Relaxed structures from a DFT study of Mn on Ge's site in GeO2 (P3121)

They can include metastable forms and reference structures, such as a clean host or a free molecule. Learned potentials proposed many of the starting structures, and made any amorphous part.

A periodic cell (Ge23MnO48, charge +3), relaxed in r2SCAN with forces of up to 0.21 eV/Å left:
72
Lattice="-4.9875 -8.6387 0 -9.9751 0 0 0 0 -11.3487" pbc="T T T"
Ge -8.601 -6.256 -11.343
O -9.26 -4.672 -10.929
O -1.775 -0.291 -10.871
O -4.168 -4.684 -10.747
O -6.74 -0.525 -10.682
O -13.583 -7.427 -10.035
O -6.337 -3.109 -9.953
O -8.846 -7.298 -9.93
O -11.232 -2.851 -9.927
Ge -10.248 -4.242 -9.548
Mn -7.686 -0.002 -9.464
Ge -2.81 -0.002 -9.458
Ge -5.261 -4.399 -9.364
O -6.236 -5.798 -8.992
O -11.327 -5.529 -8.961
O -3.854 -1.349 -8.99
O -8.593 -1.22 -8.892
O -11.733 -8.116 -8.241
O -9.155 -3.951 -8.167
O -6.767 -8.35 -8.043
O -4.282 -3.966 -7.979
Ge -3.615 -2.384 -7.571
Ge -6.121 -6.798 -7.524
Ge -11.026 -6.469 -7.524
Ge -8.578 -2.519 -7.378
O -4.419 -6.97 -7.087
O -9.405 -6.907 -7.086
O -6.877 -2.555 -7.059
O -1.939 -2.644 -7.093
O -6.919 -6.007 -6.165
O -4.393 -1.656 -6.159
O -9.478 -1.618 -6.201
O -11.942 -6.043 -6.118
Ge -3.665 -6.258 -5.65
Ge -1.194 -1.896 -5.682
Ge -8.58 -6.239 -5.637
Ge -6.034 -1.913 -5.597
O -9.268 -4.655 -5.259
O -4.244 -4.676 -5.155
O -6.75 -0.357 -5.199
O -1.784 -0.315 -5.204
O -11.295 -2.949 -4.272
O -13.795 -7.306 -4.243
O -8.824 -7.286 -4.245
O -6.3 -3.008 -4.248
Ge -12.742 -8.637 -3.78
Ge -7.779 -8.634 -3.785
Ge -10.251 -4.288 -3.815
Ge -5.262 -4.346 -3.75
O -6.305 -5.684 -3.292
O -11.286 -5.63 -3.321
O -8.801 -1.335 -3.316
O -3.828 -1.349 -3.328
O -11.738 -8.277 -2.361
O -6.773 -8.318 -2.365
O -9.236 -3.963 -2.407
O -4.278 -3.976 -2.308
Ge -11.019 -6.721 -1.969
Ge -6.177 -6.739 -1.885
Ge -8.648 -2.386 -1.911
Ge -3.587 -2.394 -1.934
O -9.378 -6.98 -1.408
O -4.486 -7.017 -1.366
O -6.951 -2.608 -1.444
O -1.928 -2.632 -1.404
O -11.861 -6.075 -0.507
O -6.924 -5.999 -0.47
O -9.403 -1.674 -0.473
O -4.417 -1.718 -0.49
Ge -3.587 -6.114 -0.189
Ge -6.03 -2.174 -0.044
Ge -1.133 -1.845 -0.04

A periodic cell (Ge23MnO48, charge +3, atomic moments summing to 1.8 μB), relaxed in r2SCAN with forces of up to 0.23 eV/Å left:
72
Lattice="-4.9875 -8.6387 0 -9.9751 0 0 0 0 -11.3487" pbc="T T T"
Ge -8.613 -6.242 -11.346
Ge -6.05 -2.091 -11.347
O -9.271 -4.661 -10.926
O -1.782 -0.298 -10.874
O -4.184 -4.72 -10.764
O -6.737 -0.461 -10.735
O -13.615 -7.38 -9.949
O -8.848 -7.298 -9.94
O -6.325 -3.088 -9.938
O -11.243 -2.861 -9.928
Ge -7.8 -8.636 -9.458
Ge -10.249 -4.246 -9.523
Mn -7.687 -0.003 -9.459
Ge -5.263 -4.395 -9.389
O -6.254 -5.777 -8.976
O -11.315 -5.549 -8.976
O -8.623 -1.267 -8.966
O -3.855 -1.339 -8.978
O -11.728 -8.177 -8.183
O -9.165 -3.921 -8.152
O -6.765 -8.34 -8.049
O -4.28 -3.976 -7.992
Ge -11.043 -6.546 -7.569
Ge -3.626 -2.394 -7.572
Ge -6.121 -6.785 -7.524
Ge -8.572 -2.438 -7.462
O -4.428 -6.985 -7.07
O -9.405 -6.917 -7.103
O -6.886 -2.571 -7.068
O -1.943 -2.636 -7.095
O -9.462 -1.61 -6.213
O -11.922 -6.05 -6.147
O -6.922 -6.024 -6.149
O -4.396 -1.683 -6.148
Ge -3.633 -6.261 -5.666
Ge -8.597 -6.244 -5.658
Ge -1.161 -1.895 -5.694
Ge -6.054 -1.934 -5.62
O -9.258 -4.661 -5.242
O -4.232 -4.684 -5.159
O -6.739 -0.365 -5.202
O -1.777 -0.322 -5.195
O -8.834 -7.296 -4.261
O -11.292 -2.952 -4.284
O -13.774 -7.299 -4.243
O -6.297 -3.007 -4.246
Ge -12.722 -8.638 -3.784
Ge -7.791 -8.636 -3.785
Ge -10.246 -4.292 -3.813
Ge -5.259 -4.346 -3.756
O -6.305 -5.683 -3.279
O -11.29 -5.622 -3.312
O -8.793 -1.329 -3.312
O -3.843 -1.339 -3.307
O -11.719 -8.276 -2.369
O -6.76 -8.315 -2.376
O -9.21 -3.954 -2.415
O -4.267 -3.977 -2.328
Ge -11.043 -6.704 -1.945
Ge -6.147 -6.74 -1.871
Ge -8.62 -2.376 -1.898
Ge -3.606 -2.394 -1.913
O -9.383 -6.952 -1.424
O -4.472 -7.03 -1.356
O -6.934 -2.592 -1.417
O -1.931 -2.619 -1.418
O -11.876 -6.073 -0.495
O -6.93 -6.005 -0.469
O -9.416 -1.661 -0.488
O -4.415 -1.713 -0.473
Ge -3.588 -6.206 -0.101
Ge -1.137 -1.859 -0.038

A periodic cell (Ge23MnO48, charge +1, atomic moments summing to 1.9 μB), relaxed in r2SCAN:
72
Lattice="-4.9875 -8.6387 0 -9.9751 0 0 0 0 -11.3487" pbc="T T T"
O -9.235 -4.677 -10.887
O -1.756 -0.335 -10.864
O -4.215 -4.713 -10.813
O -6.748 -0.419 -10.792
O -13.694 -7.366 -9.956
O -8.81 -7.304 -9.943
O -6.303 -3.031 -9.939
O -11.262 -2.934 -9.942
Ge -10.238 -4.285 -9.494
Mn -7.707 -0.002 -9.456
Ge -2.777 0.001 -9.458
Ge -5.253 -4.352 -9.422
O -6.274 -5.706 -8.974
O -11.29 -5.603 -8.974
O -8.715 -1.268 -8.952
O -3.817 -1.337 -8.974
O -11.727 -8.22 -8.129
O -9.198 -3.926 -8.105
O -6.748 -8.302 -8.05
O -4.251 -3.962 -8.028
Ge -11.077 -6.624 -7.562
Ge -3.608 -2.388 -7.567
Ge -6.113 -6.741 -7.548
Ge -8.58 -2.399 -7.522
O -4.43 -6.952 -7.073
O -9.421 -6.935 -7.087
O -6.899 -2.586 -7.08
O -1.932 -2.628 -7.086
O -11.926 -6.024 -6.154
O -6.932 -6.015 -6.162
O -9.436 -1.654 -6.187
O -4.414 -1.686 -6.158
Ge -8.602 -6.25 -5.665
Ge -3.63 -6.252 -5.661
Ge -1.136 -1.915 -5.681
Ge -6.078 -1.927 -5.649
O -9.253 -4.677 -5.215
O -4.245 -4.679 -5.172
O -6.74 -0.358 -5.197
O -1.761 -0.346 -5.192
O -13.775 -7.303 -4.255
O -8.808 -7.304 -4.267
O -11.283 -2.97 -4.276
O -6.301 -2.995 -4.264
Ge -7.759 -8.636 -3.784
Ge -10.248 -4.309 -3.798
Ge -5.259 -4.328 -3.769
Ge -7.744 0 -3.783
O -6.29 -5.669 -3.289
O -11.285 -5.645 -3.305
O -8.784 -1.338 -3.312
O -3.816 -1.332 -3.304
O -11.727 -8.28 -2.37
O -6.75 -8.29 -2.375
O -9.234 -3.959 -2.394
O -4.267 -3.956 -2.351
Ge -11.065 -6.712 -1.919
Ge -6.12 -6.723 -1.884
Ge -8.616 -2.388 -1.905
Ge -3.613 -2.384 -1.904
O -9.4 -6.955 -1.41
O -4.446 -6.989 -1.375
O -6.937 -2.62 -1.411
O -1.944 -2.623 -1.404
O -11.886 -6.052 -0.487
O -6.92 -6.013 -0.479
O -9.417 -1.689 -0.492
O -4.435 -1.694 -0.485
Ge -8.597 -6.252 -0.001
Ge -13.565 -6.24 -0.042
Ge -6.088 -2.013 -0.005
Ge -1.125 -1.898 -0.019

A periodic cell (Ge23MnO48, charge -1, atomic moments summing to 3.8 μB), relaxed in r2SCAN:
72
Lattice="-4.9875 -8.6387 0 -9.9751 0 0 0 0 -11.3487" pbc="T T T"
Ge -11.084 -2.002 -11.308
O -4.245 -4.537 -10.958
O -6.951 -0.333 -11.019
O -9.202 -4.693 -10.829
O -1.705 -0.412 -10.834
O -8.758 -7.318 -9.961
O -13.696 -7.033 -9.893
O -11.267 -3.063 -9.91
O -6.27 -2.91 -9.948
Mn -12.929 -8.635 -9.459
Ge -7.715 -8.637 -9.457
Ge -5.224 -4.247 -9.515
Ge -10.212 -4.39 -9.401
O -11.252 -5.73 -8.97
O -6.275 -5.576 -9.005
O -8.704 -1.598 -9.021
O -3.767 -1.32 -8.954
O -6.696 -8.224 -8.079
O -4.213 -3.946 -8.088
O -9.233 -4.096 -7.959
O -11.939 -8.304 -7.896
Ge -6.094 -6.636 -7.605
Ge -8.556 -2.506 -7.557
Ge -3.595 -2.389 -7.56
Ge -11.18 -6.793 -7.547
O -9.484 -7.024 -7.059
O -4.452 -6.899 -7.055
O -1.919 -2.611 -7.077
O -6.894 -2.746 -7.01
O -6.966 -5.998 -6.209
O -11.922 -5.942 -6.161
O -9.373 -1.763 -6.156
O -4.421 -1.7 -6.157
Ge -8.631 -6.278 -5.715
Ge -3.607 -6.224 -5.665
Ge -11.051 -1.944 -5.675
Ge -6.099 -1.929 -5.671
O -9.217 -4.703 -5.186
O -4.262 -4.663 -5.175
O -6.716 -0.361 -5.168
O -1.702 -0.374 -5.18
O -13.778 -7.308 -4.277
O -8.751 -7.315 -4.284
O -11.28 -3.004 -4.278
O -6.28 -2.943 -4.229
Ge -10.246 -4.346 -3.803
Ge -5.259 -4.293 -3.765
Ge -7.747 0 -3.783
Ge -2.721 0 -3.784
O -11.262 -5.7 -3.34
O -6.29 -5.637 -3.29
O -8.788 -1.331 -3.289
O -3.761 -1.325 -3.285
O -11.706 -8.277 -2.397
O -6.691 -8.264 -2.387
O -9.252 -3.975 -2.392
O -4.232 -3.933 -2.38
Ge -11.086 -6.71 -1.896
Ge -6.064 -6.695 -1.891
Ge -8.595 -2.416 -1.901
Ge -3.645 -2.359 -1.851
O -9.408 -6.942 -1.408
O -4.387 -6.879 -1.408
O -6.934 -2.697 -1.407
O -1.981 -2.641 -1.355
O -11.882 -5.892 -0.559
O -6.907 -6.028 -0.49
O -9.441 -1.744 -0.509
O -4.499 -1.611 -0.51
Ge -8.583 -6.25 -0.007
Ge -3.57 -6.129 -0.01
Ge -6.194 -1.845 -0.021

A periodic cell (Ge23MnO48, atomic moments summing to 2.9 μB), relaxed in r2SCAN with forces of up to 0.11 eV/Å left:
72
Lattice="-4.9875 -8.6387 0 -9.9751 0 0 0 0 -11.3487" pbc="T T T"
Ge -11.095 -1.957 -11.326
Ge -6.125 -1.873 -11.329
O -9.222 -4.688 -10.853
O -4.241 -4.6 -10.89
O -6.8 -0.297 -10.872
O -1.734 -0.379 -10.847
O -8.787 -7.313 -9.959
O -13.701 -7.238 -10.035
O -11.265 -3.006 -9.913
O -6.291 -2.935 -9.925
Ge -7.743 -8.637 -9.459
Ge -5.248 -4.279 -9.472
Mn -7.821 -0.002 -9.456
Ge -10.237 -4.359 -9.443
O -11.28 -5.702 -8.991
O -6.275 -5.632 -9.003
O -3.793 -1.328 -8.96
O -8.716 -1.401 -8.874
O -6.727 -8.256 -8.068
O -4.235 -3.95 -8.062
O -11.783 -8.345 -8.042
O -9.228 -4.04 -8.025
Ge -11.115 -6.766 -7.588
Ge -6.109 -6.68 -7.588
Ge -3.603 -2.387 -7.558
Ge -8.58 -2.489 -7.495
O -9.44 -6.994 -7.087
O -4.438 -6.918 -7.093
O -1.929 -2.624 -7.069
O -6.907 -2.724 -7.008
O -11.916 -6.043 -6.187
O -6.95 -6.005 -6.193
O -4.425 -1.694 -6.156
O -9.405 -1.756 -6.115
Ge -8.62 -6.264 -5.7
Ge -3.614 -6.249 -5.682
Ge -11.093 -1.939 -5.657
Ge -6.092 -1.941 -5.652
O -9.23 -4.687 -5.207
O -4.232 -4.678 -5.178
O -6.741 -0.372 -5.187
O -1.743 -0.364 -5.185
O -13.784 -7.315 -4.287
O -8.787 -7.308 -4.283
O -11.291 -2.994 -4.255
O -6.271 -2.966 -4.226
Ge -7.746 -8.635 -3.785
Ge -10.229 -4.32 -3.796
Ge -5.24 -4.315 -3.771
Ge -7.751 0 -3.783
O -11.255 -5.673 -3.343
O -6.297 -5.643 -3.31
O -8.794 -1.324 -3.277
O -3.794 -1.329 -3.289
O -11.729 -8.265 -2.38
O -6.734 -8.27 -2.383
O -9.222 -3.959 -2.388
O -4.242 -3.947 -2.36
Ge -11.079 -6.696 -1.916
Ge -6.103 -6.699 -1.907
Ge -8.599 -2.391 -1.883
Ge -3.628 -2.37 -1.871
O -9.411 -6.944 -1.413
O -4.417 -6.889 -1.445
O -6.926 -2.6 -1.379
O -1.96 -2.632 -1.373
O -11.895 -5.917 -0.558
O -6.917 -6.015 -0.496
O -9.424 -1.723 -0.47
O -4.452 -1.637 -0.486
Ge -3.592 -6.153 -0.067
Ge -8.592 -6.251 -0.009

A periodic cell (Ge23MnO48, charge +2, atomic moments summing to 1 μB), relaxed in r2SCAN:
72
Lattice="-4.9875 -8.6387 0 -9.9751 0 0 0 0 -11.3487" pbc="T T T"
Ge -8.611 -6.256 -11.343
O -9.261 -4.676 -10.909
O -1.769 -0.308 -10.869
O -4.183 -4.717 -10.763
O -6.737 -0.465 -10.743
O -13.625 -7.382 -9.957
O -8.838 -7.307 -9.934
O -6.322 -3.083 -9.941
O -11.239 -2.874 -9.928
Ge -10.243 -4.252 -9.519
Mn -7.687 -0.002 -9.462
Ge -2.798 -0.004 -9.459
Ge -5.261 -4.388 -9.385
O -6.253 -5.771 -8.983
O -11.308 -5.554 -8.965
O -8.635 -1.262 -8.961
O -3.841 -1.348 -8.983
O -11.722 -8.181 -8.183
O -9.166 -3.918 -8.144
O -6.763 -8.336 -8.044
O -4.279 -3.967 -7.994
Ge -11.048 -6.553 -7.554
Ge -3.617 -2.39 -7.567
Ge -6.125 -6.78 -7.53
Ge -8.577 -2.434 -7.459
O -4.433 -6.978 -7.073
O -9.412 -6.926 -7.093
O -6.889 -2.568 -7.067
O -1.941 -2.645 -7.09
O -6.932 -6.018 -6.16
O -4.406 -1.673 -6.156
O -9.468 -1.619 -6.207
O -11.939 -6.059 -6.145
Ge -8.598 -6.25 -5.651
Ge -3.651 -6.268 -5.653
Ge -1.168 -1.91 -5.683
Ge -6.058 -1.925 -5.619
O -9.266 -4.672 -5.235
O -4.243 -4.688 -5.162
O -6.747 -0.362 -5.197
O -1.782 -0.337 -5.199
O -8.825 -7.304 -4.258
O -11.285 -2.96 -4.274
O -6.295 -3.005 -4.25
O -13.786 -7.309 -4.242
Ge -10.248 -4.3 -3.803
Ge -5.259 -4.344 -3.759
Ge -7.751 -0.005 -3.781
Ge -2.79 -0.004 -3.785
O -6.299 -5.682 -3.288
O -11.286 -5.64 -3.315
O -8.789 -1.347 -3.321
O -3.828 -1.349 -3.312
O -11.739 -8.281 -2.364
O -6.774 -8.307 -2.368
O -9.235 -3.961 -2.396
O -4.277 -3.974 -2.324
Ge -11.05 -6.719 -1.945
Ge -6.162 -6.735 -1.881
Ge -8.633 -2.386 -1.909
Ge -3.606 -2.395 -1.913
O -9.4 -6.97 -1.406
O -4.486 -7.023 -1.354
O -6.947 -2.605 -1.415
O -1.941 -2.631 -1.4
O -11.883 -6.07 -0.499
O -6.934 -6.005 -0.472
O -9.415 -1.671 -0.49
O -4.424 -1.71 -0.479
Ge -3.596 -6.198 -0.11
Ge -6.057 -2.094 -0.011
Ge -1.132 -1.866 -0.032

A periodic cell (Ge23MnO48, charge -2, atomic moments summing to 4.7 μB), relaxed in r2SCAN with forces of up to 0.16 eV/Å left:
72
Lattice="-4.9875 -8.6387 0 -9.9751 0 0 0 0 -11.3487" pbc="T T T"
Ge -8.593 -6.245 -11.344
Ge -3.656 -6.124 -11.325
Ge -11.057 -2.042 -11.279
O -4.296 -4.48 -11.018
O -6.768 -0.2 -11.028
O -9.21 -4.697 -10.792
O -1.687 -0.445 -10.834
O -8.726 -7.324 -9.96
O -6.262 -2.836 -9.954
O -13.993 -6.964 -9.883
O -11.337 -3.153 -9.935
Ge -5.251 -4.212 -9.554
Mn -13.018 -8.632 -9.455
Ge -7.677 -8.637 -9.458
Ge -10.24 -4.424 -9.363
O -11.244 -5.804 -8.964
O -6.347 -5.484 -8.979
O -9.008 -1.665 -9.032
O -3.734 -1.313 -8.955
O -6.674 -8.19 -8.082
O -4.22 -3.941 -8.126
O -11.76 -8.432 -7.878
O -9.285 -4.152 -7.9
Ge -11.111 -6.891 -7.551
Ge -6.067 -6.595 -7.636
Ge -8.642 -2.51 -7.593
Ge -3.604 -2.394 -7.572
O -4.431 -6.896 -7.078
O -1.938 -2.627 -7.054
O -9.4 -7.014 -7.049
O -6.966 -2.754 -7.047
O -11.873 -5.994 -6.177
O -6.911 -5.985 -6.2
O -4.455 -1.723 -6.18
O -9.38 -1.803 -6.114
Ge -8.579 -6.252 -5.706
Ge -13.54 -6.236 -5.696
Ge -11.058 -1.968 -5.655
Ge -6.15 -1.93 -5.732
O -4.223 -4.673 -5.203
O -6.722 -0.372 -5.158
O -1.702 -0.389 -5.179
O -9.186 -4.699 -5.14
O -13.774 -7.31 -4.302
O -8.718 -7.296 -4.275
O -11.276 -3.027 -4.254
O -6.274 -2.954 -4.282
Ge -10.224 -4.352 -3.759
Ge -5.236 -4.287 -3.808
Ge -7.754 -0.001 -3.783
Ge -2.715 -0.001 -3.784
O -11.256 -5.69 -3.288
O -6.286 -5.614 -3.313
O -8.786 -1.331 -3.266
O -3.727 -1.346 -3.294
O -11.714 -8.268 -2.405
O -6.692 -8.251 -2.388
O -9.212 -3.966 -2.363
O -4.201 -3.94 -2.427
Ge -6.072 -6.673 -1.911
Ge -8.554 -2.404 -1.871
Ge -3.593 -2.388 -1.86
Ge -11.137 -6.711 -1.835
O -9.443 -6.921 -1.385
O -4.394 -6.841 -1.45
O -1.925 -2.657 -1.364
O -6.886 -2.639 -1.39
O -6.926 -6.015 -0.511
O -11.956 -5.882 -0.525
O -9.421 -1.743 -0.489
O -4.415 -1.623 -0.518
Ge -6.126 -1.743 -0.014

A periodic cell (Ge23MnO48, charge -2, atomic moments summing to 4.7 μB), relaxed in r2SCAN with forces of up to 0.14 eV/Å left:
72
Lattice="-4.9875 -8.6387 0 -9.9751 0 0 0 0 -11.3487" pbc="T T T"
Ge -3.756 -6.166 -11.329
Ge -11.08 -2.025 -11.279
O -4.323 -4.511 -10.962
O -6.696 -0.15 -11.009
O -1.726 -0.43 -10.86
O -9.31 -4.727 -10.829
O -4.198 -7.143 -10
O -6.334 -2.824 -9.984
O -8.708 -7.295 -9.93
O -11.369 -3.125 -9.926
Ge -5.306 -4.17 -9.537
Ge -7.655 -8.613 -9.445
Mn -12.871 -8.511 -9.383
Ge -10.291 -4.421 -9.377
O -6.369 -5.465 -8.958
O -11.287 -5.781 -8.886
O -9.095 -1.394 -8.911
O -3.716 -1.287 -8.942
O -6.669 -8.174 -8.056
O -4.273 -3.89 -8.115
O -9.264 -4.066 -7.992
O -11.579 -8.446 -7.836
Ge -6.028 -6.587 -7.642
Ge -8.685 -2.42 -7.612
Ge -3.614 -2.363 -7.557
Ge -11.024 -6.87 -7.484
O -9.296 -6.895 -7.068
O -4.356 -6.835 -7.147
O -6.994 -2.69 -7.099
O -1.96 -2.654 -7.028
O -6.814 -5.994 -6.156
O -4.471 -1.685 -6.171
O -11.828 -6.04 -6.099
O -9.388 -1.881 -6.045
Ge -6.177 -1.901 -5.763
Ge -13.524 -6.238 -5.695
Ge -8.491 -6.225 -5.668
Ge -11.073 -2.025 -5.618
O -4.182 -4.669 -5.194
O -1.713 -0.438 -5.158
O -9.169 -4.706 -5.102
O -6.768 -0.371 -5.136
O -13.844 -7.337 -4.34
O -8.715 -7.314 -4.286
O -6.289 -2.966 -4.342
O -11.311 -3.093 -4.229
Ge -5.249 -4.283 -3.839
Ge -7.825 -0.013 -3.778
Ge -2.733 -0.028 -3.78
Ge -10.229 -4.394 -3.726
O -6.338 -5.591 -3.361
O -3.764 -1.355 -3.283
O -11.269 -5.716 -3.233
O -8.868 -1.331 -3.248
O -11.818 -8.279 -2.378
O -6.728 -8.241 -2.385
O -4.248 -3.944 -2.426
O -9.203 -3.986 -2.346
Ge -6.131 -6.641 -1.952
Ge -8.582 -2.407 -1.864
Ge -3.604 -2.408 -1.861
Ge -11.203 -6.747 -1.781
O -4.445 -6.769 -1.524
O -9.506 -6.984 -1.353
O -6.895 -2.574 -1.423
O -1.923 -2.646 -1.38
O -6.99 -5.978 -0.557
O -12.033 -5.919 -0.475
O -4.405 -1.679 -0.49
O -9.418 -1.792 -0.442
Ge -8.636 -6.261 -0.001
Ge -6.13 -1.716 -0.03

A periodic cell (Ge53MnO108, charge +1, atomic moments summing to 1.9 μB), relaxed in r2SCAN:
162
Lattice="7.4813 -4.3193 -11.3487 0 8.6387 -11.3487 7.4813 4.3193 11.3487" pbc="T T T"
O 8.037 2.651 -17.518
Ge 6.357 2.392 -17.019
O 5.74 3.963 -16.53
O 6.193 1.334 -15.617
O 3.688 5.656 -15.611
O 8.672 5.65 -15.62
Ge 7.232 0 -15.131
Ge 4.726 4.321 -15.126
Ge 9.721 4.323 -15.136
O 8.685 2.985 -14.654
O 11.169 7.303 -14.651
O 6.181 7.318 -14.638
O 8.243 0.357 -13.725
O 5.736 4.689 -13.722
O 10.734 4.682 -13.736
Ge 8.873 1.932 -13.247
Ge 6.386 6.252 -13.248
Ge 11.359 6.252 -13.244
O 5.557 1.69 -12.755
O 3.044 6.008 -12.753
O 8.052 6.015 -12.747
O 8.053 2.616 -11.84
O 5.549 6.94 -11.835
O 10.544 6.948 -11.84
Ge 6.378 2.383 -11.357
Ge 3.899 6.62 -11.353
Ge 13.846 6.717 -11.354
Ge 8.873 6.71 -11.344
O 5.742 3.949 -10.854
O 10.727 3.972 -10.867
O 8.228 8.275 -10.864
O 13.232 8.287 -10.855
O 8.256 -0.392 -10.828
O 3.238 8.219 -10.794
O 8.751 -3.053 -9.966
O 6.193 1.324 -9.953
O 11.175 1.351 -9.957
O 3.685 5.618 -9.93
O 8.674 5.654 -9.943
O 13.69 5.676 -9.934
Ge 9.718 4.321 -9.458
Mn 2.275 8.635 -9.459
Ge 7.225 8.639 -9.457
Ge 12.206 8.639 -9.457
Ge 7.225 0.001 -9.437
Ge 4.745 4.288 -9.437
O 6.209 -1.357 -8.979
O 3.692 2.969 -8.956
O 8.68 2.986 -8.97
O 6.173 7.311 -8.966
O 11.171 7.303 -8.972
O 1.264 7.373 -8.944
O 10.733 4.679 -8.057
O 8.229 9.002 -8.051
O 13.232 8.989 -8.059
O 3.244 9.054 -8.13
O 8.249 0.362 -8.05
O 5.745 4.681 -8.041
Ge 6.365 -2.399 -7.559
Ge 3.88 1.91 -7.552
Ge 8.876 1.937 -7.563
Ge 11.361 6.247 -7.569
Ge 6.387 6.25 -7.568
Ge 1.4 6.235 -7.517
O 8.048 -2.63 -7.083
O 5.558 1.685 -7.074
O 10.549 1.692 -7.075
O 8.058 6.014 -7.079
O 13.04 6.016 -7.08
O 3.083 6.06 -7.083
O 5.553 -1.697 -6.16
O 10.525 -1.694 -6.162
O 3.064 2.623 -6.156
O 8.052 2.624 -6.162
O 13.039 2.628 -6.157
O 10.551 6.945 -6.163
O 5.571 6.958 -6.166
Ge 3.877 -1.933 -5.67
Ge 8.845 -1.93 -5.67
Ge 1.391 2.387 -5.666
Ge 6.378 2.389 -5.675
Ge 11.363 2.393 -5.673
Ge 3.909 6.718 -5.655
Ge 8.877 6.706 -5.673
O 3.251 -0.363 -5.179
O 8.223 -0.361 -5.186
O 0.761 3.962 -5.189
O 5.743 3.958 -5.19
O 10.73 3.96 -5.186
O 3.244 8.284 -5.204
O 8.24 8.274 -5.189
O 1.204 1.335 -4.258
O 6.178 1.34 -4.267
O 11.172 1.333 -4.272
O 3.692 5.649 -4.272
O 8.678 5.652 -4.27
O 6.18 9.959 -4.276
Ge 2.24 -0.004 -3.778
Ge 7.223 0.013 -3.776
Ge 12.208 -0.001 -3.788
Ge 4.742 4.319 -3.783
Ge 9.719 4.319 -3.783
Ge 7.222 8.625 -3.79
O 3.693 2.99 -3.293
O 8.678 2.987 -3.295
O 13.676 2.984 -3.295
O 6.177 7.298 -3.299
O 11.171 7.306 -3.292
O 8.672 11.627 -3.293
O 3.246 0.354 -2.363
O 8.242 0.364 -2.378
O 13.223 0.356 -2.385
O 5.743 4.68 -2.376
O 10.731 4.679 -2.38
O 8.224 8.998 -2.38
Ge 3.911 1.92 -1.911
Ge 8.878 1.933 -1.892
Ge 13.84 1.927 -1.893
Ge 6.378 6.249 -1.89
Ge 11.363 6.245 -1.892
Ge 8.845 10.567 -1.895
O 0.557 1.665 -1.393
O 5.572 1.68 -1.399
O 10.551 1.693 -1.401
O 3.064 6.015 -1.408
O 8.051 6.013 -1.403
O 5.553 10.334 -1.404
O 3.085 2.578 -0.482
O 8.059 2.624 -0.486
O 13.04 2.622 -0.484
O 10.549 6.945 -0.489
O 5.559 6.952 -0.491
O 8.048 11.265 -0.481
Ge 1.402 2.402 -0.046
Ge 6.388 2.388 0.002
Ge 11.361 2.391 0.004
Ge 3.88 6.728 -0.013
Ge 8.876 6.7 -0.002
O 5.744 3.957 0.476
O 10.732 3.959 0.491
O 8.248 8.275 0.484
O 6.173 1.327 1.401
O 11.171 1.336 1.408
O 8.68 5.652 1.406
Ge 9.718 4.317 1.892
Ge 4.745 4.351 1.873
Ge 7.224 8.636 1.872
O 3.683 3.022 2.366
O 8.674 2.985 2.378
O 6.192 7.313 2.388
O 5.744 4.689 3.288
O 10.728 4.667 3.301
O 8.256 9.029 3.263
Ge 8.872 1.929 3.779
Ge 3.898 2.015 3.786
Ge 6.378 6.254 3.793
O 5.548 1.697 4.27
O 10.543 1.69 4.276
O 8.053 6.022 4.276
O 8.051 2.623 5.183
Ge 6.385 2.386 5.682
O 5.735 3.949 6.156
